First-principles data

Calculations on ordered Ge1.5Si1.5N4 [R3] (-3% strain applied along the [0001] axis) with LDA yield a computed smallest direct gap of 3.226 eV.

Calculations on ordered Mg0.375Hg0.25Zn0.375S [P3m1] with HSE06 yield a computed smallest direct gap of 2.051 eV.

With HSE06, we obtain for MgIn2HfO6 [R-3] a computed smallest direct gap of 4.325 eV and a harmonic average of the effective mass of holes over crystal directions of 1.583 m0.

With AM05, we obtain for AlB3As4 [R3m] (remark: doubtful: the gap is so narrow that the bands may be crossed or inverted) a computed smallest direct gap of 1.054 eV.

Calculations on PbSnCdSe3 [Imm2] with evGW0@r2SCAN yield a computed smallest direct gap of 1.185 eV.

Calculations on Ga2Al6N6AsP [Cm] (+2% strain applied along the [100] axis) with HSE06 yield a computed smallest direct gap of 0.304 eV.

With HSE06, we obtain for PbGe3S2Te2 [R-3m] a computed smallest direct gap of 0.744 eV.

Calculations on C4H4FN3O [P2_1/c] with HSE06+D3 yield a computed smallest direct gap of 4.574 eV.

Calculations on ordered PbS0.75Te0.25 [Amm2] with MVS yield a computed smallest direct gap of 0.592 eV.

With PBE0@PBE, we obtain for Li4NCl [R-3m] ((10-10) plane strained biaxially by +3%) a computed smallest direct gap of 3.570 eV.

With PBEsol+D3(BJ), we obtain for Bi3SbSeTe5 [Pm] ((001) plane strained biaxially by +0.5%) a computed smallest direct gap of 0.167 eV.

Calculations on AuBiTe [C2/c] with HSE06 yield a computed smallest direct gap of 0.883 eV.

With LDA, we obtain for InGaMgO4 [R3m] ((0001) plane strained biaxially by +1.6%) a computed smallest direct gap of 2.279 eV.

Calculations on Mg3Y2O6 [R3m] with evGW0@r2SCAN yield a computed smallest direct gap of 4.137 eV.

Calculations on HgI [I4/mmm] (-1% biaxial strain in the (001) plane) with vdW-DF-cx (remark: doubtful: it relaxed to a cell whose proportions differ from the given one's by over 8%) yield a computed smallest direct gap of 1.517 eV.

Calculations on TiSiO4 [P2_1] with PBEsol yield a computed smallest direct gap of 3.745 eV.

With HSE06, we obtain for BaRuO4 [I4_1/amd] (lattice fixed to that of CaRuO4) a computed smallest direct gap of 2.484 eV, a maximum site-projected spin moment of 1.096 μ_B and a median of the optical transition energies of 8.078 eV.

Calculations on Ag2ZnSnSTe3 [Cm] ((001) plane strained biaxially by -1%) with r2SCAN (remark: doubtful: the gap is so narrow that the bands may be crossed or inverted) yield a computed smallest direct gap of 0.088 eV.

Calculations on NaIrS2 [P-3m1] with HSE06 yield a computed smallest direct gap of 2.412 eV, a shear modulus (VRH average) of 43.79 GPa, an isotropic Young's modulus in the Voigt–Reuss–Hill (VRH) scheme of 111.3 GPa, an elastic stiffness constant C11 of 192.4 GPa, an elastic stiffness constant C12 of 62.28 GPa and an elastic stiffness constant C13 of 39.48 GPa.

With HSE06+D3, we obtain for C6H16O14 [P-1] (under an applied pressure of 1 GPa) a computed smallest direct gap of 7.252 eV.

With optB88-vdW, we obtain for Nb2CoIrSi2 [P-4m2] a computed smallest direct gap of 0.533 eV.

With MS-B86bl, we obtain for Ba2WO5 [Pnma] a computed smallest direct gap of 3.164 eV. In the lab, it shows a band gap of 3.9 eV (powder, UV-vis diffuse reflectance).

With GW (G0W0 from HSE06), we obtain for rock-salt YN [Fm-3m] (+1.5% uniaxial strain along [001]) a computed smallest direct gap of 1.620 eV. As measured, unstrained YN (Fm-3m) has a smallest direct gap of 1.45 eV (powder, optical absorption edge).

Calculations on AlIn2Se3 [P1] with sX-LDA yield a computed smallest direct gap of 1.451 eV.

With r2SCAN+rVV10, we obtain for CaAt2 [P-3m1] (+3% equibiaxial strain in (0001), other strain components zero) a computed smallest direct gap of 3.341 eV.

Calculations on tetragonal InTe ((100) plane strained biaxially by -0.8%) with r2SCAN yield a computed smallest direct gap of 0.196 eV. In experiments on unstrained InTe (tetragonal TlSe-type, I4/mcm), the band gap is 0.4 eV (77 K, scanning tunnelling spectroscopy).

With HSE06@PBE, we obtain for ordered Cd0.25Zn0.75S0.75Se0.25 [Amm2] a computed smallest direct gap of 2.043 eV.

With GW (G0W0 from r2SCAN), we obtain for KPH [P1] (+3% strain applied along the [100] axis) a computed smallest direct gap of 3.904 eV.

With HSE06, we obtain for SrZnF4 [I41/a] a computed smallest direct gap of 7.568 eV.

Calculations on C5H7I2N5 [Pnma] with r2SCAN+D3(BJ) yield a computed smallest direct gap of 2.130 eV.

With HSE12, we obtain for LiAgC2 [P-6m2] a computed smallest direct gap of 3.778 eV.

With HSE06, we obtain for α-SnSe [Pnma] (+6.75% shear strain between [100] and [001]) a computed smallest direct gap of 1.393 eV. Experiment gives unstrained SnSe (orthorhombic (GeS-type, Pnma)) a smallest direct gap of 1.07 eV (single crystal, 20 K, photoreflectance).